LDA gives Na4Zn2SnGeO8 in P-1 an electron band mass of 0.31 m₀. PBE gives a (11-20) slab of trigonal SnCd2Se2Te in P3m1 (film thickness 6.3 Å) an electronic DOS in a window of about ±0.2 eV centered on the Fermi energy of 0.283 states/eV per atom. PBE predicts that the (11-20) surface of InGa2As2Bi in P3m1 (4.3 Å film) has an electron affinity of 3.74 eV. PBE predicts that a (0001) slab of rhombohedral ScInO3 in R-3 (film thickness 9.7 Å) has a specific surface energy of 1.06 J m-2. SevenNet-l3i5 (machine-learned potential) predicts that a neutral Be-on-Mg antisite defect (Be_Mg) in trigonal BeMgO2 in P3m1 (36-atom supercell, elemental reference states) has an energy of formation of -0.52 eV. PBEsol predicts that Zn4TeSe3 in P-43m has a formation energy of -0.58 eV per atom. LDA gives a (110) slab of zinc-blende BP in F-43m (film thickness 7.9 Å) a specific surface energy of 2.41 J m-2. PBEsol predicts that rhombohedral AgCrS2 in R3m has a largest local magnetic moment (spin contribution) of 2.831 μ_B. In experiments on AgCrS2 (R3m), the ordered moment is 2.66 μB (for Cr, 1.5 K, neutron powder diffraction). PBEsol predicts that a neutral Rb-on-K antisite in KRb2Au3Sb2 in R-3m (32-atom cell, from the pure elements) (remark: doubtful) has an energy of formation of -0.12 eV. PBE+D3(BJ) gives a neutral In vacancy (site 1 of 4) in In4TeSe2S in P3m1 (32-atom cell) a mean radial displacement of the defect's first coordination shell (positive outward) of 0.120 angstrom and a maximum atomic displacement in the host lattice of 0.851 angstrom. PBE predicts that a sheet of Ta3CrTe3Se5 has a net magnetic moment μ of 0.10 μ_B/atom. HSE06 gives a (11-20) slab of w-BN in P6_3mc (film thickness 6.4 Å) a calculated min. direct gap of 5.477 eV. In experiments on BN (hexagonal (layered), P63/mmc), the smallest direct gap is 6.42 eV (film, 300 K, photocurrent excitation spectroscopy).